DFT results

- InSbSe3 (Immm): PBEsol (remark: doubtful: it includes the strain energy of another functional's geometry) formation energy -0.21 eV/atom
- LaSc2S4Br (P4/mmm, No. 123): PBE (remark: doubtful: it includes the strain energy of another functional's geometry) formation energy -1.86 eV/atom
- Ni2In3 (P-3m1, No. 164): r²SCAN (remark: doubtful: it includes the strain energy of another functional's geometry) formation energy -0.22 eV/atom; vs experimental value: formation enthalpy = -104 kJ/mol (at 298 K)
- TiV2TaO8 (Pm): LDA (remark: doubtful: it includes the strain energy of another functional's geometry) formation energy -2.98 eV/atom
- WMo3S8 (P63/mmc): PBE+D3(BJ) formation energy -0.99 eV/atom
- NbW (Cmme, No. 67): MACE-MPA-0 (machine-learned potential) formation energy -0.04 eV/atom
- Sn2GeSeTe2 (P3m1, No. 156): r²SCAN formation energy -0.22 eV/atom
- LiAlO2 (P3m1, No. 156): SevenNet-0 (machine-learned potential) formation energy -2.53 eV/atom; vs experimental value: LiAlO2 (phase not stated): formation enthalpy = -1190 kJ/mol, or -3.083 eV/atom (298 K)
- Ce2YLuO6 (P3m1, No. 156): SevenNet-0 (machine-learned potential) formation energy -3.43 eV/atom
- Pb3CdTe4 (Imma): LDA formation energy -0.33 eV/atom
- Mg2GdPtCd2 (P-62m, No. 189): PBE+U formation energy -0.46 eV/atom
- CrN (P6_3/mmc, No. 194): r²SCAN formation energy -0.50 eV/atom; vs experimental value: CrN (Fm-3m): formation enthalpy = -123 kJ/mol (298 K)
- Co9Ni3Zn2P7 (P-6, No. 174): PBE formation energy -0.49 eV/atom
- Au4PbSiP2Sb2 (Amm2): PBEsol formation energy 0.17 eV/atom
- PtIrSi2 (Pm, No. 6): WC (remark: doubtful: it includes the strain energy of another functional's geometry) formation energy -0.77 eV/atom
- SiS2 (P6222): SevenNet-l3i5 (machine-learned potential) formation energy -0.36 eV/atom; vs experimental value: SiS2 (Ibam): formation enthalpy = -250.6 kJ/mol (298 K)
- Tl12NFBr8 (P4/m, No. 83): SevenNet-l3i5 (machine-learned potential) formation energy -0.76 eV/atom
- ZnSnS3 (R3c, No. 161): LAK (remark: doubtful: it includes the strain energy of another functional's geometry) formation energy -0.56 eV/atom
- La2SbO2 (I4/mmm): MACE-MPA-0 (machine-learned potential) formation energy -2.84 eV/atom
- ordered Ga0.5Al0.5N (Pmn2_1, No. 31): PBE formation energy -0.89 eV/atom
- Ti3PtSi4 (Pm, No. 6): r²SCAN (remark: doubtful: it includes the strain energy of another functional's geometry) formation energy -0.60 eV/atom
- SrF2 (Pnma, No. 62): PBEsol (remark: doubtful: it includes the strain energy of another functional's geometry) formation energy -3.91 eV/atom; vs experimental value: SrF2 (Fm-3m): formation enthalpy = -1214 kJ/mol (298 K)
- BaSrZr2O6 (P4/mmm, No. 123): PBE formation energy -3.28 eV/atom
- TaNb5As2P4 (Imm2, No. 44): PBEsol formation energy -0.96 eV/atom